Simulation summary

HfZnN2 [I-42d, No. 122], (001) in-plane biaxial strain of +0.8% by GW (G₀W₀@HSE06) → calculated energy band gap 3.4 eV
Ca3AsBr3 [Pm-3m, No. 221] by HSE → calculated energy band gap 2.5 eV
SrZnO2 [P3121] by HISS → calculated energy band gap 4.7 eV [experimental value: SrZnO2 (Pnma): band gap 3.95 eV (nanostructure, optical absorption edge)]
Mg3CaSe4 [Cm, No. 8] by evGW0@PBEsol → calculated energy band gap 4.1 eV
Be4CsP3 [P4/mmm, No. 123], under 16 GPa by HSE → calculated energy band gap 1.0 eV
NiPdGe [P4/nmm, No. 129], biaxially strained by +1.5% in the (110) plane, cell otherwise fixed by HSE → calculated energy band gap 0.0 eV
Zn2RuCa [P4/mmm, No. 123] by HSE → calculated energy band gap 0.0 eV
Sr4TeSe3 [R-3m, No. 166] by HSE → calculated energy band gap 2.6 eV